GGA-PBEsol predicts that orthorhombic Pd3Se2 (1 0 0) (Cmcm) (3.6 Å thick film) has a calculated band-gap energy of 0.0 eV. HSE12s+SOC predicts that monoclinic HgCu2SiS3Se (0 1 0) (Cm) (7.8 Å thick film) has a calculated band-gap energy of 2.3 eV. HISS predicts that hexagonal PbKP (11-20) (P63mc) (6.2 Å thick film) has a calculated band-gap energy of 0.9 eV. r2SCAN meta-GGA gives In2HfO5 (Cmcm) a calculated band-gap energy of 3.1 eV. When In0.75Ga0.25As (alloy, F-43m) is measured, the band gap is 0.57 eV (12 K, band-to-band photoluminescence peak). HSE12s+SOC predicts that orthorhombic ordered In0.75Ga0.25As (Amm2) has a calculated band-gap energy of 0.5 eV. HSE12+SOC predicts that a (100) film of ZnSr2PAs (thickness ≈ 14 Å, indices referred to the ordered cell) has a calculated band-gap energy of 1.3 eV. rev-vdW-DF2 predicts that monoclinic TaSn2VTe5Se3 (Pm) has a calculated band-gap energy of 0.0 eV. BEEF-vdW predicts that the (010) surface of ScGaAl (Pnma) (8.1 Å film) has a calculated band-gap energy of 0.0 eV. HISS+SOC gives a (001) film of Bi4Pt2Rh (thickness ≈ 12 Å, indices referred to the ordered cell, As substituted for the outermost Bi) a calculated band-gap energy of 0.0 eV. r2SCAN meta-GGA gives tetragonal Rh5Ti4Mg (1 1 0) (P4/mmm) (4.4 Å thick film) a calculated band-gap energy of 0.0 eV. r²SCAN+rVV10 predicts that trigonal Bi2La3Te (11-20) (P-3m1) (4.6 Å thick film) has a calculated band-gap energy of 0.0 eV. DFT-LDA gives cubic Ga3Y (1 1 1) (Pm-3m) (9.7 Å thick film) a calculated band-gap energy of 0.0 eV. GGA-PBEsol gives tetragonal AuCo8 (0 0 1) (I4/mmm) (3.5 Å thick film) a calculated band-gap energy of 0.0 eV. GGA-PBEsol gives a (001) film of AuPtTi (thickness ≈ 8 Å, indices referred to the ordered cell, Ag substituted for the outermost Au) a calculated band-gap energy of 0.0 eV. HSE06 hybrid DFT predicts that CsKSnF6 (C2) has a calculated band-gap energy of 7.8 eV. HISS gives rhombohedral AlInAsSb (11-20) (R3m) (6.5 Å thick film) a calculated band-gap energy of 0.9 eV. HSE06 hybrid DFT gives tetragonal Ga2CuHf2 (P4/mbm) a calculated band-gap energy of 0.0 eV. PBEsol0 gives tetragonal Mg2KRbSb2 (P4mm) a calculated band-gap energy of 2.4 eV. HSE06 hybrid DFT gives rhombohedral Ni3Co3W2 (10-10) (R32) (9.7 Å thick film) a calculated band-gap energy of 0.0 eV. HISS predicts that tetragonal SnIn2Ti5 (1 0 0) (I4/mmm) (10.3 Å thick film) has a calculated band-gap energy of 0.0 eV. When bulk Au (Fm-3m) is measured, the band gap is 0 eV (a metal, no gap). DFT-LDA gives Au (11-20) (10.3 Å thick film) a calculated band-gap energy of 0.0 eV. HSE06 hybrid DFT predicts that monoclinic Y6N5F (0 1 0) (C2/m) (15.5 Å thick film) has a calculated band-gap energy of 0.0 eV. HSE06 hybrid DFT predicts that tetragonal Zn5CuAg4 (1 1 0) (P4/mmm) (8.3 Å thick film) has a calculated band-gap energy of 0.0 eV. TM gives MgLa3Al (Cmcm) a calculated band-gap energy of 0.0 eV. HSE12s predicts that tetragonal Sc5SiTe4 (1 0 0) (I4/m) (18.2 Å thick film) has a calculated band-gap energy of 0.0 eV. GGA-PBEsol predicts that hexagonal Rh3Ta (10-10) (P63/mmc) (9.5 Å thick film) has a calculated band-gap energy of 0.0 eV. SG4 predicts that orthorhombic Sn4Y3 (Cmcm) has a calculated band-gap energy of 0.0 eV. r²SCAN+SOC predicts that orthorhombic MnCuBaSe3 (Cmcm) has a calculated band-gap energy of 0.0 eV. HSE12s gives a (100) film of Mn5Ge (roughly 7 angstroms thick) a calculated band-gap energy of 0.0 eV. DFT-LDA gives tetragonal MgSO4 (I41/amd) a calculated band-gap energy of 5.8 eV. DFT-LDA predicts that a (010) film of Ta5Ru (about 14 Å thick ({110} on the underlying cubic axes)) has a calculated band-gap energy of 0.0 eV. HSE06 hybrid DFT predicts that a (100) film of HfYSb (thickness ≈ 8 Å, indices referred to the ordered cell, Sc substituted for the outermost Y) has a calculated band-gap energy of 0.0 eV.